Calculated properties

- YTaO4 [P-4m2], at 4.5 GPa: HSE06@PBE calculated direct gap Eg,dir 4.822 eV [lab value: YTaO4 (C2/c) at ambient pressure: band gap = 5.0 eV (transmittance)]
- hexagonal TiSSe [No. 186]: PBE+D3(BJ) (remark: doubtful) DOS within ~0.2 eV of EF 0.234 states/eV per atom
- trigonal platinum telluride (PtTe2) [No. 164]: PBE+D3(BJ) V/N 24 Å³/atom [lab value: volume = 24.43 Å³/atom (diffraction)]
- graphite (C) [P63/mmc], +3% biaxial strain in the (0001) plane: GFN1-xTB (tight binding) calculated energy band gap 0.0 eV [lab value: unstrained C (graphite, P63/mmc): band gap = 0.0 eV (0 K)]